First-principles data

[RPBE] Zr₃WMo₂N₆ (space group R3) (remark: doubtful: it includes the strain energy of another functional's geometry): energy of formation = -0.70 eV per atom
[DFT (PBEsol)] WMoN (space group R3m), (11-20) surface, 5.7 Å film: surface energy = 3.04 J/m²
[DFT-LDA] ordered Sn₀.₂₅Ge₀.₇₅(112̄0) (space group P3m1), hydrogen-terminated film, 4.2 Å thick: electron affinity = 2.85 eV
[DFT (r2SCAN)] SnGeSi₂O₈ (space group C2): volume = 15.1 Å³ per atom
[GLLB-SC] wurtzite CdTe (space group P63mc): computed band gap = 1.50 eV [experiment: CdTe (wurtzite, P63mc): band gap 1.53 eV (nanostructure, micro-photoluminescence)]
[PBE0@PBE] Sr₂HfO₄(010) (space group Pbam), 10.3 Å thick film: computed smallest direct gap = 5.066 eV
[DFT (r2SCAN)] ordered Sn₀.₂₅Ge₀.₆₂₅Si₀.₁₂₅ (space group R3m): density of states within about 0.4 eV of the Fermi level = 0.058 states/eV per atom
[HSE06@PBE] WSSe, neutral W vacancy (V_W) in a sheet, simulation box of 36 atoms (remark: doubtful): ionization potential = 5.35 eV
[DFT (PBEsol)] PtNiGeSi(010) (space group Pmc2₁), 12.0 Å thick film: density of states within about 0.2 eV of the Fermi level = 0.487 states/eV per atom
[DFT (PBE)] pyrophanite (MnTiO₃), neutral Mn vacancy (V_Mn), simulation box of 40 atoms: computed widest gap near the Fermi level = 0.857 eV, computed gap between filled and empty levels = 0.000 eV
[DFT (PBE)] AgSn2 (space group Fm-3m), (111) surface, 11.8 Å film: mean distance to the nearest neighbour = 2.902 Å, distance between the film's outermost nuclei = 9.551 Å, shortest distance between two atoms = 2.886 Å
[DFT (r2SCAN)] CaGeSi(112̄0) (space group R3m), 3.9 Å thick film: computed smallest direct gap = 0.644 eV
[DFT (PBE)] Ga4P2AsSb (space group R3m): volume = 23.7 Å³ per atom
[DFT (PBE)] HfZrC2 (space group R-3m), neutral Hf vacancy, 28-atom cell, from the pure elements: defect formation energy = 9.18 eV
[rev-vdW-DF2] Sn3Ge5S4Se4 (space group Pm), sheet, 2 layers: cleavage energy = 0.51 J/m²
[DFT (PBEsol)] rutile-type WO₂: lattice constant a = 4.966 Å, lattice constant c = 2.678 Å, density = 10.86 g/cm³, mean distance to the nearest neighbour = 1.968 Å, shortest distance between two atoms = 1.968 Å [experiment: WO2 (monoclinic, P21/c): density 10.82 g/cm³ (X-ray density)]